Computed values

| Formula | Space group | expt. | Method | Static ε_r |
|---|---|---|---|---|
| AgBiP2S6 | P-1, No. 2 | - | r²SCAN and r²SCAN+rVV10 | 24.5 |
| Ni2GaSbO6 | R3, No. 146 | - | r²SCAN+U and HSE06 | 11.0 |
| Rb2PtTe2 | Immm, No. 71 | - | r²SCAN and r²SCAN+rVV10 | 8.9 |
| Y11Nb3O24 | P1, No. 1 | - | r²SCAN | 23.4 |
| Li2Ga2GeS6 | Fdd2, No. 43 | - | r²SCAN | 9.3 |
| NaErS2 | R-3m, No. 166 | - | r²SCAN | 12.3 |
| pyrochlore Yb2Ru2O7 | - | - | PBEsol+U | 19.2 |
| Y2SiO5 | Pnma, No. 62 | Y2SiO5 (C2/c): static permittivity = 10.96 (middle principal value, infrared generalized ellipsometry) | r²SCAN | 36.7 |